formula; space group; case; observed; theory; volume [Å³/atom]
rhombohedral GeTe; -; under biaxial strain of +1.2% in the (0001) plane; unstrained GeTe (Fm-3m): volume = 27.27 Å³/atom (diffraction); DFT (PBE); 28.2
Hf₂Pd; I4/mmm; under biaxial strain of -1% in the (001) plane; unstrained Hf2Pd (I4/mmm): volume = 19.48 Å³/atom (diffraction); SevenNet-0 (machine-learned potential); 19.5